First-principles data

With r2SCAN, we obtain for Pr$_3$Sn$_5$ (Cmcm) a heat of formation of -0.7 eV/atom.
With r²SCAN+rVV10, we obtain for Ca$_2$Cu$_2$HfS$_5$ (C2/m) a magnetization M of 0.0 μB per atom.
Calculations on rhombohedral GeTe with r²SCAN+rVV10, Reuss's bound at 300 K yield a r2SCAN Reuss-averaged bulk modulus at 300 K of 31.8 GPa. Experiment gives GeTe (R3m) a bulk modulus of 38.7 GPa (rhombohedral, ceramic, 300 K, derived from ultrasonic sound velocities).
With r2SCAN, we obtain for Sc3ZrO (Cm) a magnetization M of 0.0 μB per atom.
Calculations on HfZrC2 (P4/mmm) with r²SCAN+rVV10 yield a heat of formation of -1.1 eV/atom.
With r²SCAN+DMFT at 600 K with U = 6 eV, J = 1.15 eV and a fixed double counting, we obtain for Nb$_2$MnFe$_3$ (P6$_3$/mmc) (u: 6.0, j: 1.15, double counting: fixed, bands: r2scan, kelvin: 600) a relative change in resistivity for a tenfold reduction in the assumed scattering rate of 5 %, a DMFT power factor in the paramagnetic state at 600 K of 0.6 μW/(cm K²) and a κ$_{el}$ (DMFT, PM phase, T = 600 K) of 13.5 W/(m K).
With r²SCAN+rVV10, we obtain for a (112) slab of Cs$_2$Te$_3$ (Cmc2$_1$) a surface energy σ of 0.3 J m⁻².
With r²SCAN+rVV10, we obtain for La10Si8O3 (P6/mmm) a G of 52 GPa and an elastic modulus of 130 GPa.
Calculations on Ra$_4$Ir$_2$O$_9$ (P$\bar{3}$m1) with r2SCAN yield a heat of formation of -2.0 eV/atom.
Calculations on In$_3$GaP$_4$ (P$\bar{4}$3m) with Boltzmann equation in r²SCAN+rVV10 yield a proportion of κ$_L$ due to wave-like phonon tunnelling at 300 K (Boltzmann equation, r2SCAN) of 0.39 %, a max/min LTC anisotropy at 300 K (DFT-r2SCAN + BTE) of 1.00, a minimum over directions of the lattice thermal conductivity κ$_l$ at 300 K from r2SCAN Boltzmann transport of 47.47 W/(m K), a mean phonon Γ/ω at 300 K (r2SCAN BTE) of 0.27 % and a mean phonon thermal conductivity κ$_{ph}$ at 300 K calculated using r2SCAN with van der Waals corrections of 47.5 W/(m K).
With r²SCAN+rVV10, we obtain for NaMgBO3 (C2/c) a magnetization M of 0.0 μB per atom.
With PBEsol, with the gap widened to HSE06's, we obtain for Ba$_2$CuScO$_4$ (P4/mmm) an electronic dielectric constant with a scissor shift to the HSE06 band gap of 4.2 and an ε$_{static}$ (E$_g$ widened to the HSE06 value) of 22.3.
With r2SCAN, we obtain for Fe5Pd (Cmmm) a ρ of 8.52 g/cm3, a formation energy ΔE$_{cp}$ relative to the most competing phases of 29 meV atom⁻¹, a cohesion energy of 4.59 eV/atom and an electronic density of states at the Fermi level N(E$_F$) of 0.58 per eV per atom.
With r2SCAN, we obtain for a (011) slab of Mo$_4$N$_3$ (Imm2) a surface energy σ of 2.3 J m⁻².
Calculations on La$_2$Zr$_2$O$_7$ pyrochlore with r2SCAN yield a bulk modulus B of 170 GPa. Experimentally, it has a bulk modulus of 171 GPa (pyrochlore, 298 K, value for fully dense material, ultrasonic pulse-echo).
Calculations on MgAs$_2$ (I4$_1$22) with r2SCAN yield a ρ of 3.98 g/cm3, a formation energy ΔE$_{cp}$ relative to the most competing phases of 46 meV atom⁻¹ and a cohesion energy of 2.91 eV/atom.